Simulation summary

Fe4HfSi3 in P4/mmm, #123; MS-PBEl (remark: doubtful: the gap is so narrow that the bands may be crossed or inverted); calculated band gap 0.11 eV
Rb2SeBr4 in I4/mmm, #139, +2% biaxial strain in the (110) plane; HSE06; calculated smallest direct gap 2.975 eV
BaAgGaGe2 in I-4m2; r²SCAN; lattice constant a 4.648 Å; lattice constant c 10.61 Å; density 6.670 g/cm³; mean distance to the nearest neighbour 2.802 Å
zincblende magnesium telluride, +2.4% biaxial strain in the (001) plane, other dimensions held; DD-RSH-CAM; calculated band gap 3.34 eV [experiment: unstrained MgTe (F-43m): band gap = 3.6 eV]
L12 Pt3Ni, +4.5% shear strain between [110] and [001]; r²SCAN+rVV10; density of states within about 0.2 eV of the Fermi level 1.050 states/eV per atom; mean Fermi velocity 3.418 10⁵ m/s; spin polarisation near the Fermi level -31.26 %; largest spin moment on one atom 1.030 μB; shear stress 4.599 GPa
CaLu2AlO in P4/mmm, on the lattice of CaY2AlO; r²SCAN; density of states within about 0.2 eV of the Fermi level 0.496 states/eV per atom; Drude plasma energy (mean over directions) 3.444 eV; Drude plasma energy (in the basal plane) 3.395 eV; Drude plasma energy (along c) 3.540 eV; resistivity times mean free path, ρλ (mean over directions) 18.65 10⁻¹⁶ Ω m²; resistivity times mean free path, ρλ (in the basal plane) 18.21 10⁻¹⁶ Ω m²
PdPt5Ag2 in Immm, #71, +1.6% uniaxial strain along [001]; PET-OMat-S (machine-learned potential) (remark: without LO-TO splitting); top optical phonon 207 cm⁻¹
tetragonal iron disilicide, -2.4% biaxial strain in the (001) plane; PBEsol; lowest optical phonon at the zone centre (negative if imaginary) 238.3 cm⁻¹
Zr2PS2 in C2/m, #12; HSE06+D3(BJ); volume 19.6 Å³ per atom
Li2PtH4 in I4/mmm, #139; MS2; energy of formation -0.40 eV per atom
rutile-type ZrO2 in P42/mnm, +1% biaxial strain in the (001) plane; PBEsol (remark: without LO-TO splitting); top optical phonon 752 cm⁻¹ [experiment: unstrained ZrO2 (monoclinic, P21/c): highest zone-centre phonon = 753 cm⁻¹ (powder, Raman spectroscopy)]
SmGaSe2 in Pm, #6; mBEEF; calculated band gap 0.00 eV
Li2MgI4 in Cmmm; r²SCAN; energy of formation -1.45 eV per atom
ZnGa2SeSTe2 in P1, #1, -2% biaxial strain in the (100) plane; r²SCAN; static permittivity 10.7
Sn5Ge4Pb3 in P3m1; PBEsol; energy of formation 0.17 eV per atom
GeTe2 in P21/c, on the lattice of SiTe2; HSE06+D3(BJ); calculated smallest direct gap 1.149 eV
SbOBr in P4/nmm; DD-RSH-CAM; calculated smallest direct gap 3.029 eV
BaAu2SnS2Se2 in C2, #5; r²SCAN; lowest optical phonon at the zone centre (negative if imaginary) 34.40 cm⁻¹
Pd5Pt3Si4 in I-42m, #121; HSE06; energy of formation -0.81 eV per atom
In3Al2P4Bi in R3m, #160; GFN1-xTB (tight binding) (remark: without LO-TO splitting); top optical phonon 356 cm⁻¹
MgSc2SeSTe2 in P1; r²SCAN+SOC; energy of formation -1.40 eV per atom
AgAuS2 in C2/m, #12; PBEsol; volume 19.6 Å³ per atom
Ca2N2Se in C2/c; r²SCAN; density 3.318 g/cm³; mean distance to the nearest neighbour 2.018 Å
Ta8In in I4/mmm, #139, on the lattice of Ta8Al; MS0; density of states within about 0.2 eV of the Fermi level 0.911 states/eV per atom